orthorhombic FeCaCsTe3 (Cmcm) by r²SCAN+rVV10 → density 4.64 g/cm³, energy above competing phases 57 meV/atom, cohesive energy 3.60 eV/atom
tetragonal RbGeBr3 (rubidium germanium bromide) (I4/mcm) by r²SCAN+rVV10 → net moment 0.00 μB/atom
A15 trichromium silicide by PBE → shear modulus 155 GPa, Young's modulus 384 GPa; vs measured: shear modulus = 137 GPa, Young's modulus = 342 GPa (single crystal, Voigt-Reuss mean of ultrasonic elastic constants)
tetragonal Au2BaS2 (I4_1/amd) by HSE06 → computed least direct gap 2.49 eV; vs measured: optical gap = 2.49 eV (at an unstated temperature)
cubic RhAsSe (P2_13) by r2SCAN → volume 17.7 Å³/atom
tetragonal SnAuPdLaGe (P4/nmm) by PBE → volume 22.3 Å³/atom
BaY2Se4 (P2/m) by HSEsol → computed band gap 1.86 eV
orthorhombic Ta2BaSe3S (Cmm2) by r²SCAN+rVV10 → density 7.59 g/cm³, energy above competing phases 29 meV/atom, cohesive energy 5.69 eV/atom
alpha-beryllium sulfate by r2SCAN → electronic permittivity by r2SCAN 2.34
h-yttrium orthoferrite (P6_3/mmc) by r²SCAN+rVV10 → volume 12.4 Å³/atom; vs measured: YFeO3 (Pnma): volume = 11.19 Å³/atom (diffraction)
cubic P (phosphorus) (I-43d) by PBE → net moment 0.00 μB/atom
orthorhombic NiCaGe2 (Cmcm) by r2SCAN → volume 18.2 Å³/atom